First-principles data

| formula | symmetry | case | functional | volume [Å³/atom] | experiment |
|---|---|---|---|---|---|
| PbZnF6 | R-3, No. 148 | - | DFT (r2SCAN) | 13.8 | volume = 13.86 Å³/atom (diffraction) |
| SrPt | Cmcm, No. 63 | - | DFT-PBE | 27.0 | - |
| GaSbF8 | C2/m | - | DFT (r2SCAN) | 13.2 | - |
| cesium magnesium fluoride | Pm-3m, No. 221 | - | DFT (r2SCAN) | 14.8 | - |
| rubidium lead fluoride | R3c, No. 161 | - | DFT (LDA) | 19.0 | - |
| AgSnF7 | P-1 | - | rev-vdW-DF2 | 14.7 | - |
| cesium hexafluoronickelate(IV) | Fm-3m, No. 225 | - | DFT (r2SCAN) | 19.5 | - |
| ReFeP | Pnma, No. 62 | - | DFT (r2SCAN) | 11.6 | - |
| rhombohedral barium titanate | - | - | DFT (r2SCAN) | 13.0 | volume = 12.84 Å³/atom (diffraction) |
| LaIrInSnGe | P4/nmm, No. 129 | - | DFT (r2SCAN) | 23.5 | - |
| ZnGe4AsF | Pmma, No. 51 | - | DFT (r2SCAN) | 20.9 | - |
| BaIr4Al4 | P4/nmm, No. 129 | - | DFT (r2SCAN) | 17.5 | - |
| AcIr | Cmcm | - | DFT-PBE | 26.6 | - |
| La3Rh3Ge2Si | Pmmn | no spin | r2SCAN+rVV10 | 21.2 | - |
| uranium trioxide | P6/mmm, No. 191 | - | DFT (r2SCAN) | 19.3 | UO3 (Pm-3m): volume = 17.82 Å³/atom (diffraction) |
| LiAl3B2O8 | P21/c | - | DFT (r2SCAN) | 7.8 | - |
| Cd3Zn2Cl10 | R-3m | - | DFT (r2SCAN) | 30.2 | - |
| Ag2Au3SeS4 | C2/m | - | DFT (r2SCAN) | 22.1 | - |
| LiAlTiO4 | P4122 | - | r2SCAN+rVV10 | 9.7 | - |
| Dy2ZrS5 | Pnma | - | DFT (r2SCAN) | 20.3 | - |
| LiPt2Ga | Fm-3m, No. 225 | - | DFT-PBE | 13.9 | - |
| GaRhCl6 | Fdd2, No. 43 | - | DFT (r2SCAN) | 23.1 | - |
| Ba3Nd8CdPd4O20 | I4 | - | DFT (r2SCAN) | 15.0 | - |
| La2Al3Si | Pmm2, No. 25 | - | DFT (r2SCAN) | 24.4 | - |